{"compound": "delafossite AgTaN2", "space_group": "R-3m, No. 166", "system": "(0001)-plane biaxial strain: +2%", "method": "DFT (PBE)", "volume per atom [Å³/atom]": 14.1}
{"compound": "RhSn", "space_group": "P63/mmc, No. 194", "method": "PET-MAD-S 1.6 (machine-learned potential)", "volume per atom [Å³/atom]": 19.0, "experimental value": "RhSn (P213): volume = 16.90 Å³/atom (diffraction)"}
{"compound": "Ga3B3N5As", "space_group": "P3m1, No. 156", "method": "optB88-vdW", "electronic DOS in a window of about ±0.4 eV centered on the Fermi energy [states/eV per atom]": 0.106}
{"compound": "TiW", "space_group": "Cmmm, No. 65", "system": "-1.5% [010] uniaxial strain", "method": "EAM (force field)", "volume per atom [Å³/atom]": 16.7}
{"compound": "CaCdAsI", "space_group": "Pmm2, No. 25", "system": "P = 1 GPa", "method": "DFT (PBE)", "remark": "doubtful", "harmonic mean of the directional hole effective masses [m_0]": 1.879}
{"compound": "Ta3Nb2C5", "space_group": "Cm", "method": "DFT (PBEsol)", "lattice parameter a [angstrom]": 12.59, "b lattice parameter [angstrom]": 3.026, "c lattice constant [angstrom]": 5.965, "mass density [g/cc]": 11.55, "⟨d_NN⟩ [angstrom]": 2.252, "∠(a, c) of the conventional cell [degrees]": 94.04}
{"compound": "sarcopside-type Ni3P2O8", "system": "P = 9 GPa", "method": "hybrid DFT (HSE06)", "net magnetic moment μ [Bohr magnetons per atom]": 0.46}
{"compound": "WMo3Te8", "space_group": "Imm2, No. 44", "system": "+2.4% [010] uniaxial strain", "method": "DFT-LDA", "remark": "doubtful", "conduction-band effective mass [m_0]": 0.50}
{"compound": "strontium zirconium trioxide", "space_group": "P4/mbm, No. 127", "method": "DFT (PBE)", "formation energy from the elements [eV atom⁻¹]": -3.49, "experimental value": "SrZrO3 (orthorhombic perovskite, Pnma): formation enthalpy = -1768 kJ/mol (powder, 298.15 K, emf third-law analysis combined with binary oxide data)"}
{"compound": "wurtzite indium monoantimonide", "system": "+3.6% [11-20] uniaxial strain", "method": "revPBE", "volume per atom [Å³/atom]": 38.4, "experimental value": "unstrained InSb (F-43m): volume = 33.98 Å³/atom (diffraction)"}
{"compound": "Ba2HfZrO6", "space_group": "Fm-3m, No. 225", "method": "hybrid DFT (HSE06)", "calculated band gap [eV]": 4.93}
{"compound": "Sn2S3Se", "space_group": "Cm, No. 8", "method": "r2SCAN+D3(BJ)", "remark": "doubtful", "conduction-band effective mass [m_0]": 0.37}